compound, space group, case, theory, remark, result, experimental value
C3Si, P63mc, -, DFT-PBE, -, calculated smallest direct gap 3.409 eV, -
trigonal NbSSe, P3m1, -, GFN1-xTB (tight binding), -, volume per atom 16.8 Å³ per atom, -
orthorhombic Ca3PSb, Pmm2, "-2.25% biaxial strain in (010), no Poisson relaxation", PET-MAD-S 1.6 (machine-learned potential), -, wavenumber of the lowest-lying optical phonon at the Brillouin zone centre (negative if imaginary) 77.33 cm-1, -
RuAg2, Fm-3m, -, DFT-PBE, doubtful, electronic DOS in a window of about ±0.2 eV centered on the Fermi energy 0.594 states/eV per atom; average band velocity magnitude at EF 2.353 10⁵ m/s; spin polarization around the Fermi energy -59.67 %, -
tetragonal Al2CuPtRu2, P-4m2, -, DFT-PBEsol, -, volume per atom 16.1 Å³ per atom, -
monoclinic Sn3GeO8, P2, -, HSE06@PBE, -, calculated smallest direct gap 3.027 eV, -
minrecordite ZnCaC2O6, -, -, SevenNet-0 (machine-learned potential), -, volume per atom 11.2 Å³ per atom, -
VS2, -, "sheet, +3% uniaxial strain in its plane, at right angles to a shortest lattice vector, other dimensions held", DFT (LDA), without LO-TO splitting, maximum zone-center phonon frequency (no LO-TO splitting) 446 cm-1, -
AuFeTe2, P-3m1, -, DFT (LDA), -, electronic DOS in a window of about ±0.4 eV centered on the Fermi energy 0.886 states/eV per atom; largest atomic spin magnetic moment 1.171 μB, -
WTaSe4, -, "two-dimensional structure, uniaxial strain of +4.8% parallel to the shortest primitive vector, no Poisson relaxation", MACE-MPA-0 (machine-learned potential), -, energy relative to the unstrained structure 20.29 meV per atom; uniaxial stress as force per unit width (positive for tension) 4.094 N/m, -
trigonal Al3PAs2, P3m1, at the lattice parameters of Ga3PAs2, DFT (LDA), -, calculated smallest direct gap 2.108 eV, -
LiI, Fm-3m, at 1 GPa, DFT (LDA), -, calculated smallest direct gap 4.207 eV, "LiI (NaCl structure, Fm-3m) at ambient pressure: band gap 6.1 eV"
MoWS4, -, "two-dimensional structure, both in-plane lattice constants changed by +1.5%", HSE06@PBE, -, calculated band gap 2.17 eV, -
cubic PtNi, Pm-3m, -, SevenNet-0 (machine-learned potential), -, E_f -0.05 eV/atom, "PtNi (P4/mmm): formation enthalpy -19 kJ/mol, or -0.096 eV/atom (298 K, calorimetry)"
trigonal Cd5MgS3Se3, P3m1, -, WC, doubtful: it includes the strain energy of another functional's geometry, E_f -0.71 eV/atom, -
tetragonal FeNb2C2, P4/mbm, -, DFT-PBE, -, largest atomic spin magnetic moment 1.930 μB, -